Calculated properties

When Pt3Sc4Zn (P4/mmm) is calculated with MACE-MPA-0 (machine-learned potential), the stiffness matrix element C44 is 55.34 GPa, the ν_VRH is 0.329, the longitudinal sound velocity vl (polycrystalline) is 4.208 km/s, the aggregate shear-wave velocity VS is 2.124 km/s and the Debye temperature from elastic wave velocities is 270.4 K.

When Nb3Au5 (P4/mmm) is calculated with SevenNet-0 (machine-learned potential), the stiffness matrix element C44 is 31.54 GPa and the ν_VRH is 0.458.

We ran MACE-MPA-0 (machine-learned potential) on KO3Ru (R-3) and found that its stiffness matrix element C44 is 17.22 GPa, its ν_VRH is 0.332, its longitudinal sound velocity vl (polycrystalline) is 4.710 km/s, its aggregate shear-wave velocity VS is 2.361 km/s and its Debye temperature from elastic wave velocities is 316.6 K.

When BaFeNiO5Y (P4mm) is calculated with PET-OMat-S (machine-learned potential), the stiffness matrix element C44 is 42.65 GPa, the ν_VRH is 0.302, the longitudinal sound velocity vl (polycrystalline) is 5.936 km/s, the aggregate shear-wave velocity VS is 3.163 km/s and the Debye temperature from elastic wave velocities is 445.3 K.

When Pd2Ta3 (I4/mmm) is calculated with EAM (force field), the stiffness matrix element C44 is 82.58 GPa and the ν_VRH is 0.366.

When LaCdGeI (R-3m) is calculated with PET-OMat-S+D3(BJ) (machine-learned potential), the stiffness matrix element C44 is 3.66 GPa and the ν_VRH is 0.324.

Experiment gives Ni2SnZr (Fm-3m) a Debye temperature of 318 K (calorimetric, low-temperature specific heat). When Ni2SnZr (P63/mmc) is calculated with SevenNet-l3i5 (machine-learned potential), the stiffness matrix element C44 is 35.11 GPa, the ν_VRH is 0.385, the longitudinal sound velocity vl (polycrystalline) is 4.548 km/s, the aggregate shear-wave velocity VS is 1.971 km/s and the Debye temperature from elastic wave velocities is 261.5 K.

We ran SevenNet-0 (machine-learned potential) on AuCs4O2RbS (P4/mmm) and found that its stiffness matrix element C44 is 6.54 GPa, its ν_VRH is 0.302, its longitudinal sound velocity vl (polycrystalline) is 2.660 km/s, its aggregate shear-wave velocity VS is 1.416 km/s and its Debye temperature from elastic wave velocities is 141.2 K.